Calculated properties

* trigonal CSi3 (P-3m1): PBE volume 14.9 A^3/atom
* trigonal Ca2NH (P-3m1), -2% uniaxial strain along [0001]: PBE one-third of the trace of the high-frequency dielectric tensor 5.556
* WCrO4 (Cmmm), +1.5% uniaxial strain along [001], other dimensions held: RPBE magnetic moment per atom 0.00 μ_B/atom
* hexagonal SrKCO3F (P-6m2), +1.5% uniaxial strain along [0001], other dimensions held: r²SCAN lowest ω_opt(Γ) (< 0 if imaginary) 72.51 cm^-1, one-third of the trace of the high-frequency dielectric tensor 2.235, mean long-wavelength refractive index 1.495, extraordinary minus ordinary refractive index -0.109; vs experiment: unstrained SrKCO3F (P-6m2): size of the birefringence 0.1049 (at 1064 nm, refractive indices measured at five wavelengths)
* hexagonal ordered In0.5Ga0.5Se (P-6m2), -1.6% biaxial strain in the (0001) plane: HSE06@PBE calculated minimum direct band gap 1.595 eV
* monoclinic Ge2Si (C2/m), +1% biaxial strain in the (001) plane: PBE lowest ω_opt(Γ) (< 0 if imaginary) 86.89 cm^-1
* Zn6SSe5 (R3): SevenNet-l3i5 (machine-learned potential) volume 23.1 A^3/atom
* MnGa2S4, sheet, +1.5% biaxial strain in its plane: PBE+rVV10L electronic density of states near the Fermi level (within about 0.2 eV) 0.272 states/eV per atom, spin polarization ratio near the Fermi energy 19.04 %, highest spin moment of any atom 3.987 μ_B
* trigonal Sn6O (P-31m): SevenNet-0 (machine-learned potential) elastic stiffness c44 11.00 GPa
* monoclinic ZnMgLi4SiGeO8 (Pm), at 6 GPa: PBEsol calculated energy band gap 3.97 eV
* tetragonal ordered InP0.4Sb0.6 (I-4m2): SevenNet-0 (machine-learned potential) (remark: without LO-TO splitting) highest-frequency Γ mode without LO–TO splitting 267 cm^-1
* cubic Mn2LiS4 (Fd-3m), -2.25% uniaxial strain along [110]: PBE magnetic moment per atom 0.72 μ_B/atom